## Hf3Zn5 (Cmcm)
G0W0@r2SCAN results
G0W0 quasiparticle lifetime of electrons 2 eV above the Fermi level: 5.13 fs
electron IMFP at 2 eV (G0W0): 1.6 nm
electron IMFP at 5 eV (G0W0): 0.4 nm
G0W0 quasiparticle lifetime of holes 2 eV below the Fermi level: 3.0 fs
G0W0 hole inelastic mean free path at 2 eV: 1.4 nm

## D022 titanium trialuminide
r²SCAN results
ρ: 3.42 g/cc
energy relative to competing phases: 9 meV per atom
cohesive energy per atom: 4.30 eV/atom
DOS(E$_{F}$): 0.39 per eV per atom
lab value: density = 3.36 g/cm³

## GaZnLi$_{4}$ (Cmcm)
r²SCAN results
ρ$_{ph}$(300 K) along the best-conducting direction (r2SCAN): 18.68 μΩ-cm

## Ti2WPd (Fm-3m)
r²SCAN results
ΔH$_{f}$: -0.27 eV/atom

## InCdAgS$_{3}$ (Cm)
perturbation theory (r2SCAN) results
AMSET input high-frequency relative permittivity: 6.4

## AlMo$_{2}$C MAX phase
r²SCAN results
shear elastic modulus: 129 GPa
elastic modulus: 322 GPa

## CrB-type AlZr, (100)-oriented surface
r2SCAN+rVV10 results
γ$_{surf}$: 2.06 J/m^2

## Ca9Sn3O2 (P-3m1)
phonons at Γ and the response to a field (r2SCAN) results
static relative permittivity supplied to AMSET: 29.6
effective phonon energy for polar optical scattering: 24 meV

## CuPd$_{3}$Zr$_{2}$ (P4mm)
phonons alone in r2SCAN, at 300 K results
r2SCAN electron mean free path at 300 K, including any spin-orbit correction: 18.9 nm
phonon contribution to the electrical resistivity at 300 K: 11.26 μΩ-cm

## Ag$_{3}$SiS$_{4}$ (I-42m)
r²SCAN results
net magnetic moment μ: 0.00 μB/atom

## GaGeO$_{3}$ (P-31m)
r²SCAN results
r2SCAN-BTE phonon thermal conductivity at 300 K, maximised over all directions: 30.10 W m⁻¹ K⁻¹

## ziesite (copper pyrovanadate)
r2SCAN+U results
remark: without scattering by spins
r2SCAN+U phonon thermal conductivity in the a direction at 300 K from Boltzmann transport theory: 1.45 W m⁻¹ K⁻¹
r2SCAN+U phonon thermal conductivity in the b direction at 300 K from the Boltzmann transport equation: 1.88 W m⁻¹ K⁻¹
c-axis lattice thermal conductivity at 300 K from the Boltzmann transport equation with r2SCAN+U: 2.33 W m⁻¹ K⁻¹
r2SCAN+U Boltzmann-transport lattice thermal conductivity κ$_{l}$ along the highest-κ direction at 300 K: 2.33 W m⁻¹ K⁻¹
κ$_{l}$,avg (300 K, isotopically pure, BTE, r²SCAN+U): 1.83 W m⁻¹ K⁻¹

## YScO3 (Pnma)
Boltzmann equation in r2SCAN results
wave-like tunneling fraction of the lattice thermal conductivity at 300 K from the Boltzmann transport equation with r2SCAN: 16.43 %
ratio of maximum to minimum directional lattice thermal conductivity at 300 K from the Boltzmann transport equation with the r2SCAN functional: 1.12
300 K lattice thermal conductivity (LTC) in the lowest-κ direction from r2SCAN Boltzmann transport calculations: 3.33 W m⁻¹ K⁻¹
r2SCAN average phonon linewidth-to-frequency ratio at 300 K: 3.4 %
isotropic average of the lattice thermal conductivity tensor at 300 K (Boltzmann transport, r2SCAN meta-GGA): 3.53 W m⁻¹ K⁻¹
lab value: YScO3 (cubic sesquioxide, Ia-3): thermal conductivity = 4.1 W/(m K) (single crystal, undoped)

## Ti4CN3 (R-3m)
isotropic Eliashberg theory in r2SCAN results
isotropic Eliashberg T$_{c}$: 5.9 K

## ordered RuSe$_{0.5}$S$_{1.5}$ (P2$_{1}$)
perturbation theory (r2SCAN) results
AMSET input high-frequency relative permittivity: 14.9

## Tc$_{2}$Ge (I4/mmm)
r²SCAN results
atomic volume: 13.9 A^3/atom

## ZnCaBa (P4/nmm)
r2SCAN+rVV10 results
remark: the magnetic order is undecided
net magnetic moment μ: 0.02 μB/atom

## Bi$_{3}$Ba$_{7}$O$_{2}$ (I4/mmm), (001)-oriented surface
r²SCAN results
γ$_{surf}$: 0.33 J/m^2

## SnNi$_{2}$Ho$_{2}$ (P4/mbm)
r²SCAN results
ΔH$_{f}$: -0.61 eV/atom

## tetragonal yttrium pyrogermanate
r2SCAN0 results
calculated electronic band gap: 7.16 eV

## W$_{2}$Ca$_{3}$O$_{9}$ (R-3c)
HSE06, of the electrons alone, at long wavelengths results
double refraction: 0.112
refractive index n: 2.058

## BaZr4Te8 (R-3m)
r2SCAN+rVV10 results
bulk modulus B$_{0}$: 28 GPa

## AlSr$_{3}$P$_{3}$ (Cmce), temperature: 300
Boltzmann equation in PET-MAD, on a structure that the potential relaxed and DFT didn't results
average lattice thermal conductivity at 300 K from the Boltzmann transport equation with a machine-learned potential: 2.14 W m⁻¹ K⁻¹
κ$_{L}$,avg (300 K, isotopically pure, BTE, MLIP): 2.14 W m⁻¹ K⁻¹
phonon ⟨Γ/ω⟩ at 300 K (MLIP, BTE): 2.48 %
coherence (tunnelling) conductivity normalised to total κ$_{L}$ at 300 K (BTE, MLIP force constants): 10.38 %
MLIP-BTE ratio of four-phonon to total scattering for heat-conducting modes at T = 300 K: 6.1 %
κ-weighted median phonon MFP (MLIP, BTE, 300 K): 40.7 nm

## A15 trivanadium silicide, (211)-oriented surface
r²SCAN results
work function Φ: 3.99 eV
lab value: V3Si (A15 (beta-tungsten structure), Pm-3n): work function = 4.4 eV ((001) face, previous measurement quoted)